{"compound": "Li1 Na1 O6 Te1 Ti1", "space_group": "R3", "method": "HSE06", "formation energy [eV per atom]": -2.1}
{"compound": "BeZnSi2As4", "space_group": "C2", "method": "LDA", "remark": "doubtful: it includes the strain energy of another functional's geometry", "formation energy [eV per atom]": -0.2}
{"compound": "Ni3 Pt1 Si3 Ti1", "space_group": "Cmm2", "method": "r²SCAN", "formation energy [eV per atom]": -0.4}
{"compound": "zinc-blende LiCl", "method": "LAK", "remark": "doubtful: it includes the strain energy of another functional's geometry", "formation energy [eV per atom]": -2.1, "experiment": "LiCl (Fm-3m): formation enthalpy = -408.5 kJ/mol (compiled standard enthalpy)"}